{"compound": "Rb2AgVS4", "space_group": "Fddd", "method": "LAK", "lattice constant a [Å]": 5.960, "lattice constant b [Å]": 13.495, "lattice constant c [Å]": 23.013, "lab value": "a = 5.82, b = 13.359, c = 23.184 Å (diffraction, on the paper's own axes)"}
{"compound": "spinel CdSc2S4", "method": "BLYP", "lattice constant a [Å]": 10.984, "lab value": "a = 10.733 Å (spinel)"}
{"compound": "Ag3CuS2", "space_group": "I41/amd", "method": "revPBE+D3", "lattice constant a [Å]": 8.028, "lattice constant c [Å]": 12.517, "lab value": "a = 8.671, c = 11.757 Å (jalpaite, 298 K)"}
{"compound": "sodium beta-alumina (NaAl11O17)", "method": "rev-vdW-DF2", "lattice constant a [Å]": 5.632, "lattice constant c [Å]": 22.710, "lab value": "a = 5.59, c = 22.53 Å (beta alumina, nominal formula, Na-rich in practice)"}
{"compound": "marcasite-type OsSb2", "method": "PBE", "lattice constant a [Å]": 6.014, "lattice constant b [Å]": 6.764, "lattice constant c [Å]": 3.255, "lab value": "a = 5.941, b = 6.687, c = 3.211 Å (diffraction, on the paper's own axes)"}
{"compound": "LaVO4", "space_group": "P2_1/c", "method": "vdW-DF2", "lattice constant a [Å]": 6.910, "lattice constant b [Å]": 7.445, "lattice constant c [Å]": 8.603, "cell angle β [degrees]": 126.00, "lab value": "b = 7.283 Å (powder XRD at ambient pressure, on the paper's own axes)"}
{"compound": "cubic Laves phase CeAl2", "method": "PBEsol", "lattice constant a [Å]": 7.868, "lab value": "a = 8.06 Å (C15 (Cu2Mg type), diffraction)"}
{"compound": "T1-Mo5Si3", "method": "rVV10", "lattice constant a [Å]": 9.737, "lattice constant c [Å]": 4.950, "lab value": "a = 9.642, c = 4.909 Å"}
{"compound": "NdVO4", "space_group": "I41/amd", "method": "PBE+D3", "lattice constant a [Å]": 7.368, "lattice constant c [Å]": 6.443, "lab value": "a = 7.331, c = 6.436 Å (powder)"}
{"compound": "KTiO(AsO4)", "space_group": "Pna21", "method": "r²SCAN+D3", "lattice constant a [Å]": 13.079, "lattice constant b [Å]": 6.556, "lattice constant c [Å]": 10.737, "lab value": "a = 13.13, b = 6.581, c = 10.781 Å (diffraction, on the paper's own axes)"}
{"compound": "Sr4V2O4(Se2O5)(SeO3)4", "space_group": "Fdd2", "method": "SCAN", "lattice constant a [Å]": 12.110, "lattice constant b [Å]": 25.185, "lattice constant c [Å]": 12.805, "lab value": "a = 12.158, b = 25.161, c = 12.859 Å (296 K, diffraction, on the paper's own axes)"}
{"compound": "Ba5(BO3)3F", "space_group": "Pnma", "method": "BEEF-vdW", "lattice constant a [Å]": 7.736, "lattice constant b [Å]": 15.119, "lattice constant c [Å]": 10.410, "lab value": "a = 7.608, b = 14.83, c = 10.287 Å (orthorhombic, Sr5(BO3)3F type, Pnma setting, X-ray diffraction, on the paper's own axes)"}
{"compound": "beta-FeB", "method": "r²SCANh", "lattice constant a [Å]": 5.520, "lattice constant b [Å]": 2.931, "lattice constant c [Å]": 4.141, "lab value": "a = 5.51, b = 2.95, c = 4.06 Å (powder, room-temperature XRD, on the paper's own axes)"}
{"compound": "α-P4S3", "space_group": "Pnma", "method": "vdW-DF-cx", "lattice constant a [Å]": 10.289, "lattice constant b [Å]": 9.432, "lattice constant c [Å]": 13.540, "lab value": "a = 10.456, b = 9.548, c = 13.625 Å (diffraction, on the paper's own axes)"}
{"compound": "empressite (AgTe)", "method": "r²SCAN-L", "lattice constant a [Å]": 20.286, "lattice constant b [Å]": 8.991, "lattice constant c [Å]": 4.768, "lab value": "a = 20.1, b = 8.882, c = 4.614 Å (diffraction, on the paper's own axes)"}
{"compound": "B20 RuGe", "space_group": "P2_13", "method": "optB86b-vdW", "lattice constant a [Å]": 4.862, "lab value": "a = 4.847 Å (X-ray diffraction)"}